DFT results

compound  space group  functional  remark  volume [Å³/atom]  expt.
Nb5Te4  I4/m, tetragonal  MACE-MPA-0 (machine-learned potential)  -  22  volume = 21.63 Å³/atom (diffraction)
CdAl4SbAs3Se  Pm, monoclinic  r2SCAN  -  25  -
Ti4Cu3  P6/mmm  LDA  -  14  -
Ag2CdGeSTe3  Ama2, orthorhombic  PET-OMat-S (machine-learned potential)  -  31  -
MgZnHg2STe3  Amm2  PBEsol  -  30  -
MAB phase Mo2AlB2  Cmmm  SevenNet-l3i5 (machine-learned potential)  -  11  -
ZrWTa2C4  P-1, triclinic  r2SCAN  -  11  -
VMoNi12In2  I4/mmm, tetragonal  r2SCAN  -  12  -
Sc6As2PSb2Bi  C2/m, monoclinic  PET-MAD-S 1.6 (machine-learned potential)  -  23  -
ZnTa2O6  Imm2, orthorhombic  PBEsol  -  12  ZnTa2O6 (Pbcn): volume = 11.32 Å³/atom (diffraction)
Mn2NiPtS4O16  C2/m, monoclinic  PET-OMat-S (machine-learned potential)  -  13  -
NaLiO2  P-6m2, hexagonal  WC  -  11  -
Ba2AuN  R3m, rhombohedral  r2SCAN  -  28  -
Hf2Zr2C  C2/m, monoclinic  PET-OMAD-S (machine-learned potential)  -  19  -
YAgS2  C2, monoclinic  PBEsol  -  21  -
NbWCl8  C2, monoclinic  LDA  -  21  -
Pt2Cu3  P42/m, tetragonal  r²SCAN+SOC  -  13  -
Pb3SnSSe3  Cm  PBEsol  doubtful: it relaxed to a cell whose proportions differ from the given one's by over 8%  27  -
CuIrS2  P21/m, monoclinic  PBEsol  -  18  -
Ti3Au4  I4/mmm  PBEsol  -  16  -
SrAuAl6  P4/mmm, tetragonal  PET-MAD-S 1.6 (machine-learned potential)  -  20  -
Ni4BC  I422  HSE06  -  8  -
SrMg2Bi2  C2/m, monoclinic  r²SCAN+D4  -  32  -
Zn2Sn2PBi2Sb  P1  PET-OMAD-S (machine-learned potential)  -  30  -